Compound  Symmetry  Method  Cell volume per atom [Å³/atom]  observed
orthorhombic InS  Pnnm  r²SCAN  25  volume = 23.29 Å³/atom (diffraction)
ordered CdS$_{0.75}$Se$_{0.25}$  Cm  optB88-vdW  27  -